With HISS+SOC, we obtain for K₂PbSTe (P2₁/m) (+1.2% shear, axes [100] and [010]) a theoretical band gap of 1.6 eV.
Calculations on Ta4Nb3 (I4/mmm) with hybrid DFT (HSE06) yield a theoretical band gap of 0.0 eV.
With DFT (LDA), we obtain for La₂NBi (P4/nmm) a formation energy of -1.4 eV per atom.
Calculations on Cs₂P₂S₅O (Imm2) with DFT-PBEsol yield a bulk modulus of 9 GPa.
Calculations on ordered BeSe₀.₄Te₀.₆ (I-4m2) with sX-LDA yield a theoretical band gap of 2.2 eV.
With RPA@r2SCAN, we obtain for HfRh₃B (Pm-3m) a formation energy of -0.8 eV per atom.
Calculations on TaNi₂ (P6/mmm) with DFT (LDA) yield a density of states within about 0.2 eV of the Fermi level of 1.232 states/eV per atom and a mean Fermi velocity of 3.494 10⁵ m/s.
With DFT (r2SCAN), we obtain for Y₂LuInO (P4/mmm) (pressure: 15 GPa) a density of states within about 0.2 eV of the Fermi level of 0.477 states/eV per atom.
Calculations on Zr₂TiN₃ (Immm) with MACE-MPA-0 (machine-learned potential) yield a volume of 11 Å³ per atom.
With OFR2, we obtain for AlNbO₄ (F-43m) an electron effective mass of 2.35 electron masses.
Calculations on SrMg₅P₄ (P-3m1) with DFT (r2SCAN) yield a volume of 21 Å³ per atom.
With DFT-PBEsol, we obtain for Y₂NBr₃ (C2/m) a volume of 26 Å³ per atom.
With r2SCAN+rVV10, we obtain for Ca₂C₃ (C2/m) a formation energy of -0.3 eV per atom.
With DFT-PBEsol, we obtain for Sc₂SnAs (R-3m) a volume of 22 Å³ per atom.
Calculations on LuCoH₆ (R-3m) (fixed LaCoH₆ cell) with DFT (r2SCAN) yield a theoretical smallest direct gap of 2.294 eV.
Calculations on CuAsS (P-3m1) (fixed CuAsSe cell) with hybrid DFT (HSE06) yield a lowest optical phonon at the zone centre (negative if imaginary) of 54.63 cm⁻¹.
Calculations on Ba₃Mg₃AsN₂H₃ (R3) with hybrid DFT (HSE06) yield a lowest optical phonon at the zone centre (negative if imaginary) of 50.56 cm⁻¹.
With DFT (LDA), we obtain for CdYAsSe (R3m) an electron effective mass of 0.16 electron masses.
Calculations on BaPtGe₃ (Fmm2) with r2SCAN+rVV10 yield a density of states within about 0.4 eV of the Fermi level of 0.322 states/eV per atom.
Calculations on SnCl₂ (C2/m) (+2.4% isotropic strain within the (100) plane) with rVV10 yield a volume of 28 Å³ per atom. Measurements on unstrained SnCl2 (Pnma) find a volume of 26.49 Å³/atom (diffraction).
Calculations on HfTaNbAu (F-43m) with hybrid DFT (HSE06) (remark: without LO-TO splitting) yield a highest zone-center phonon of 200 cm⁻¹.
With PET-OMAD-S (machine-learned potential), we obtain for InAlGa2Sb4 (Amm2) a volume of 30 Å³ per atom.
With DFT-PBEsol, we obtain for 1T-PdSe₂ a lattice constant a of 3.749 Å, a lattice constant c of 4.722 Å, a density of 7.636 g/cm³, a mean distance to the nearest neighbour of 2.515 Å, a shortest distance from Pd to its first shell of neighbours of 2.515 Å and a longest distance from Pd to its first shell of neighbours of 2.515 Å. As measured, PdSe2 (distorted pyrite-type orthorhombic, Pbca) has a density of 6.77 g/cm³.
With DFT-PBEsol, we obtain for chalcopyrite AgGaS₂ (+1.5% isotropic strain within the (110) plane) an energy relative to the unstrained cell of 3.337 meV/atom and a mean in-plane stress, positive in tension of 1.690 GPa.
Calculations on In₆AsPS₄ (C2/m) with SOGGA11 yield a density of states within about 0.4 eV of the Fermi level of 0.283 states/eV per atom.
Calculations on Cu5In (P-62m) with optB88-vdW yield a density of states within about 0.2 eV of the Fermi level of 0.320 states/eV per atom.
Calculations on Ga4NP2As (P-4m2) with r2SCAN+rVV10 (remark: doubtful: it includes the strain energy of another functional's geometry) yield a formation energy of -0.4 eV per atom.
Calculations on SiSn (P-6m2) (at 1 GPa) with SCAN0 (remark: doubtful: the cell may not be fully relaxed) yield a theoretical smallest direct gap of 1.521 eV.
Calculations on Nb₃Ru (Fm-3m) with HISS yield a volume of 16 Å³ per atom.
With hybrid DFT (HSE06), we obtain for AuInGe₂O₆ (R3) (remark: doubtful: the k-mesh, or the interpolation on it, may be too coarse) a theoretical band gap of 0.0 eV.
Calculations on Ti₂Se (P6₃/mmc) (fixed Zr₂Se cell) with MACE-MPA-0 (machine-learned potential) yield a lowest optical phonon at the zone centre (negative if imaginary) of 44.84 cm⁻¹.
Calculations on BeZn2Ge3As6 (C2) with r2SCAN+SOC yield a density of states within about 0.4 eV of the Fermi level of 0.040 states/eV per atom.